MS-PBEl predicts that a neutral Zr vacancy in Zr2PtPd5 [Pbam] (32-atom cell) has an electronic density of states near the Fermi level (within about 0.4 eV) of 0.491 states/eV per atom.
r2SCAN gives the (110) face of AgCa2 [Pnma, orthorhombic] (7.1 Å film) a surface energy of 0.7 J m⁻².
r2SCAN predicts that the (010) face of OTi6 [Cmmm, orthorhombic] (8.1 Å film) has an electronic density of states near the Fermi level (within about 0.2 eV) of 1.197 states/eV per atom.
OFR2 predicts that Ag substituting for Co (12-fold site) in Co2Al5 [P63/mmc] (1 in 8) (remark: doubtful: it includes the strain energy of another functional's geometry) has a ΔE_sub of 2.1 eV.
PBEsol gives bromine at the iodine position (next to 2 Mg and 1 Sr) in a sheet of I6Mg2Sr (1 in 18) a VBM depth below vacuum of 6.5 eV.
MACE-MPA-0 (machine-learned potential) gives a neutral iridium vacancy in IrSc4Zn3 [P4/mmm, tetragonal] (32-atom cell, from the pure elements) an E_form of 2.9 eV.
RPA@r2SCAN gives BCHf [P-6m2, hexagonal] (remark: doubtful: the cell and its end members may not have kept one structure) a mixing enthalpy with respect to P6/mmm HfB2 and P6/mmm HfC2 of 159.2 meV/atom.
HSE03 predicts that the (100) face of potassium manganese chloride (KMnCl3) [P4/mbm, tetragonal] (10.3 Å film) (remark: not the ground state) has a VBM depth below vacuum of 6.7 eV.
r2SCAN gives a neutral Nb-on-Co antisite in Nb3Co [Pm-3n] (32-atom cell, Nb-rich) an E_form of 0.6 eV.
r2SCAN gives the (100) surface of SrIrNiSb2 [P4/nmm] (9.1 Å film) an E_vac − E_F of 4.0 eV.
MS-B86bl gives gallium at the tungsten position (next to 6 Se) in SSe3TaW [P3m1, trigonal] (1 in 6) an electronic density of states near the Fermi level (within about 0.4 eV) of 0.505 states/eV per atom.
HSEsol+SOC predicts that the (100) face of BiSc5 [Cmmm, orthorhombic] (4.5 Å film) has an electronic density of states near the Fermi level (within about 0.2 eV) of 1.251 states/eV per atom.
PBEsol gives OPb4S7 [R3, rhombohedral] an E_f of -0.3 eV per atom.
optPBE-vdW gives Cu2GaY2 [C2/c, monoclinic] (remark: doubtful: it includes the strain energy of another functional's geometry) an E_f of -0.4 eV per atom.
PBE0@PBE gives a sheet of 6H-PbI2 [P3m1] (2 layers) a calculated electronic band gap of 3.8 eV. Experimentally, PbI2 (R-3m) has a band gap of 2.98 eV (film, 1 layer, scanning tunnelling spectroscopy).
HSE12 gives the (110) face of manganese mononitride (MnN) [I4/m, tetragonal] (10.5 Å film) (remark: doubtful) a conduction band minimum below the vacuum level of 5.6 eV.